DFT results

With r²SCAN, we obtain for trigonal TaSiC2 in P3m1 a volume of 12.3 Å³/atom. Calculations on trigonal ordered Sc0.5Ga0.5N in P3m1 with r²SCAN yield a volume of 13.0 Å³/atom. With PBE+D3(BJ), we obtain for hexagonal ordered LiTa0.5Nb0.5AsCl in P-6m2 a volume of 16.3 Å³/atom. Calculations on K2GeF6 in P-3m1 (+0.5% uniaxial strain along [0001]) with PBEsol yield a volume of 14.2 Å³/atom. As measured, unstrained K2GeF6 (P-3m1) has a volume of 14.13 Å³/atom (diffraction). With PET-OMat-S (machine-learned potential), we obtain for trigonal Zn3Si2GeN6 in P31m (-0.8% uniaxial strain along [11-20]) a volume of 11.1 Å³/atom. Calculations on L12 Fe3Pt in Pm-3m with PBEsol yield a volume of 12.3 Å³/atom. Experimentally, it has a volume of 12.97 Å³/atom (diffraction). Calculations on monoclinic As2STe2 in Cm with rev-vdW-DF2 yield a volume of 26.6 Å³/atom. With SevenNet-0 (machine-learned potential), we obtain for monoclinic Mg5ZnS6 in C2/m (-2% uniaxial strain along [100]) a volume of 17.5 Å³/atom. Calculations on rhombohedral MnP2FeO6 in R3 with PBE yield a volume of 15.5 Å³/atom. Calculations on monoclinic CoPtCu2 in P2/m with EAM (force field) yield a volume of 11.9 Å³/atom. Calculations on tetragonal LaScP in I4/mmm with PET-OMAD-S (machine-learned potential) yield a volume of 22.5 Å³/atom. With SevenNet-l3i5 (machine-learned potential), we obtain for chalcopyrite magnesium silicon arsenide a volume of 24.1 Å³/atom.